Ga2AlAs3 (I-4m2, No. 119)
functional: PBEsol
remark: without LO-TO splitting
maximum zone-center phonon frequency (no LO-TO splitting): 372 cm^-1

hcp elemental cadmium, at 1 GPa
functional: PBEsol
remark: without LO-TO splitting
maximum zone-center phonon frequency (no LO-TO splitting): 99 cm^-1

TiAgAl2 (P4/mmm)
functional: PW91
remark: without LO-TO splitting
maximum zone-center phonon frequency (no LO-TO splitting): 325 cm^-1

cubic perovskite caesium calcium fluoride
functional: PET-OMAD-S (machine-learned potential)
remark: without LO-TO splitting
maximum zone-center phonon frequency (no LO-TO splitting): 361 cm^-1

MgO (Fm-3m)
functional: PBEsol
remark: without LO-TO splitting
maximum zone-center phonon frequency (no LO-TO splitting): 393 cm^-1
experiment: highest zone-centre phonon 396 cm⁻¹ (rocksalt, single crystal, 300 K, infrared spectroscopic ellipsometry)

ScInN2 (R3m, No. 160)
functional: MACE-MPA-0+D3(BJ) (machine-learned potential)
remark: without LO-TO splitting
maximum zone-center phonon frequency (no LO-TO splitting): 563 cm^-1

TiTaMo2 (P4mm, No. 99)
functional: PBEsol
remark: without LO-TO splitting
maximum zone-center phonon frequency (no LO-TO splitting): 281 cm^-1

BeTe (F-43m), +0.75% biaxial strain in the (001) plane
functional: PBEsol
remark: without LO-TO splitting
maximum zone-center phonon frequency (no LO-TO splitting): 466 cm^-1
experiment: BeTe (F-43m): highest zone-centre phonon 461 cm⁻¹ (film, Raman scattering)

AuAg2Ga (P-6m2, No. 187)
functional: PBEsol
remark: without LO-TO splitting
maximum zone-center phonon frequency (no LO-TO splitting): 192 cm^-1

β-PbO2 (P42/mnm)
functional: PBEsol
remark: without LO-TO splitting
maximum zone-center phonon frequency (no LO-TO splitting): 613 cm^-1
experiment: highest zone-centre phonon 653 cm⁻¹ (Raman)

GaAl2Sb2As (I-4m2, No. 119)
functional: PBE
remark: without LO-TO splitting
maximum zone-center phonon frequency (no LO-TO splitting): 337 cm^-1

half-Heusler LiZnAs (F-43m), at 8 GPa
functional: PBEsol
remark: without LO-TO splitting
maximum zone-center phonon frequency (no LO-TO splitting): 394 cm^-1

merenskyite (palladium ditelluride)
functional: PET-OMAD-S (machine-learned potential)
remark: without LO-TO splitting
maximum zone-center phonon frequency (no LO-TO splitting): 180 cm^-1

ZrGeC2 (P3m1, No. 156)
functional: PBEsol
remark: without LO-TO splitting
maximum zone-center phonon frequency (no LO-TO splitting): 670 cm^-1

CdZn2S3 (P3m1, No. 156)
functional: PBEsol
remark: without LO-TO splitting
maximum zone-center phonon frequency (no LO-TO splitting): 339 cm^-1

YGa2 (P6/mmm)
functional: PET-OMAD-S (machine-learned potential)
remark: without LO-TO splitting
maximum zone-center phonon frequency (no LO-TO splitting): 275 cm^-1

C49 titanium disilicide
functional: PBEsol
remark: without LO-TO splitting
maximum zone-center phonon frequency (no LO-TO splitting): 467 cm^-1

RbYS2 (R-3m)
functional: PBEsol
remark: without LO-TO splitting
maximum zone-center phonon frequency (no LO-TO splitting): 269 cm^-1

yttrium hypocarbide (R-3m, No. 166), [0001] axis strained uniaxially by -3%
functional: PBEsol
remark: without LO-TO splitting
maximum zone-center phonon frequency (no LO-TO splitting): 391 cm^-1

HfWC (P3m1, No. 156)
functional: PBEsol
remark: without LO-TO splitting
maximum zone-center phonon frequency (no LO-TO splitting): 655 cm^-1

L12 YPt3
functional: PBEsol
remark: without LO-TO splitting
maximum zone-center phonon frequency (no LO-TO splitting): 203 cm^-1

CdZnTe2 (P-4m2)
functional: PBEsol
remark: without LO-TO splitting
maximum zone-center phonon frequency (no LO-TO splitting): 183 cm^-1

rock-salt TaC (Fm-3m), at 5 GPa
functional: PBEsol
remark: without LO-TO splitting
maximum zone-center phonon frequency (no LO-TO splitting): 581 cm^-1

fluorite-type barium difluoride
functional: PBEsol
remark: without LO-TO splitting
maximum zone-center phonon frequency (no LO-TO splitting): 243 cm^-1
experiment: highest zone-centre phonon 240.9 cm⁻¹ (fluorite, single crystal, 300 K, Raman spectroscopy)